r2SCAN meta-GGA gives Pb (space group Fm-3m) a volume of 31.2 Å³ per atom. Experiment gives it a volume of 30.32 Å³/atom (diffraction).
r2SCAN+rVV10 gives ordered Mg0.5Zn0.5Te0.5S0.5 (space group R3m) a lattice thermal conductivity along a at 300 K by the Boltzmann equation in r2SCAN of 17.48 W/(m K), a lattice thermal conductivity along b at 300 K by the Boltzmann equation in r2SCAN of 17.48 W/(m K), a lattice thermal conductivity along c at 300 K by the Boltzmann equation in r2SCAN of 11.49 W/(m K), a free path beyond which half of the heat is carried at 300 K by the Boltzmann equation in r2SCAN of 87.7 nm, a mean lattice thermal conductivity with one isotope of each element at 300 K by the Boltzmann equation in r2SCAN of 16.31 W/(m K) and a share of the heat-carrying phonons' scattering that is by four-phonon collisions at 300 K by the Boltzmann equation in r2SCAN of 15.1 %.
DD-r2SCANH with spin-orbit coupling gives CsYP4O12 (space group C2/c) a calculated band gap of 9.85 eV.
r2SCAN meta-GGA predicts that the V3B2 (111) surface (space group P4/mbm) has a surface energy of 3.81 J/m².
r2SCAN+rVV10 predicts that Ba2Mn2As2O (space group P63/mmc) has a largest atomic moment of 3.74 μB, a magnetisation of 0.00 T and a lead of parallel spins over the best other order of -104 meV per magnetic atom.
a model fitted to full electron-phonon transport (PBEsol, on bands fitted to HSE06's, with spin-orbit coupling) gives barium bromide iodide (space group Pnma) a best power factor with holes, as a mean over directions, by a model fitted to full matrix elements of 1.7 μW/(cm K²) and a best power factor with electrons, as a mean over directions, by a model fitted to full matrix elements of 2.1 μW/(cm K²).
HSEsol gives InSbTe3 (space group R3m) a calculated band gap of 0.24 eV.
HSE06 hybrid DFT gives CaTm2O4 (space group Pnma) a formation energy of -3.52 eV per atom.
r2SCAN meta-GGA gives the Ba4GaO (011) surface (space group Cmcm) a work function of 2.18 eV.
DD-RSH-CAM with spin-orbit coupling gives defect chalcopyrite HgGa2Se4 (space group I-4) a calculated band gap of 2.08 eV. In experiments on it, the band gap is 1.95 eV (single crystal, photoelectric measurements).
r2SCAN+rVV10 predicts that spinel CuIn5S8 has a magnetic moment of 0.00 μB per atom.
PET-OMat predicts that Nd3AsSe2 (space group Immm) (temperature: 1200) has a difference between the largest and the smallest expansion along the cell's axes, from 300 K to 1200 K, in dynamics under a universal potential of 0.9 10⁻⁶/K.